Compound  Symmetry  Theory  Result  expt.
rhombohedral Cs6ZnTl6Ge6  R-3, rhombohedral  Slack's formula on r²SCAN's elastic constants  lattice thermal conductivity at 300 K by Slack's formula 0.1 W/(m K)  -
orthorhombic Sc2BiTe(230)  Pbcm, orthorhombic  r²SCAN+rVV10  surface energy 1.0 J/m2  -
B3 BeTe  -  DFT (r2SCAN)  density 5.01 g/cm³; energy above competing phases -465 meV/atom; cohesive energy 3.50 eV/atom  density 5.09 g/cm³ (zincblende, calculated density), cohesive energy 661 kJ/mol (heats of formation)
rhombohedral AlSiSe  R-3m, rhombohedral  hybrid DFT (HSE06)  theoretical least direct gap 2.35 eV; theoretical band gap with spin-orbit coupling 1.75 eV  -
tetragonal MnCo3  I4/mmm, tetragonal  DFT (r2SCAN)  largest atomic moment 3.34 μB; magnetisation 2.29 T; size of the spin polarisation at Fermi level 64 %; lead of parallel spins over the best other order 251 meV per magnetic atom  Co0.75Mn0.25 (alloy, Fm-3m): ordered moment 0.6 μB (for Co, average moment), saturation moment per atom 0.5 μB (magnetisation)
tetragonal Ag2PdWS4(100)  P-42m, tetragonal  DFT (r2SCAN)  surface energy 0.3 J/m2  -
rhombohedral Li3Ti3VPt4In4  R3m, rhombohedral  r²SCAN+rVV10  bulk modulus 133 GPa  -
monoclinic CaPb2BiAuS5  Cm, monoclinic  HSE06 with spin-orbit coupling  overall share of the conduction edge's spins on one axis in HSE06 77 %; valley splitting of the valence edge in HSE06 75 meV; excess of the least direct gap over the band gap with spin-orbit coupling in HSE06 0.05 eV  -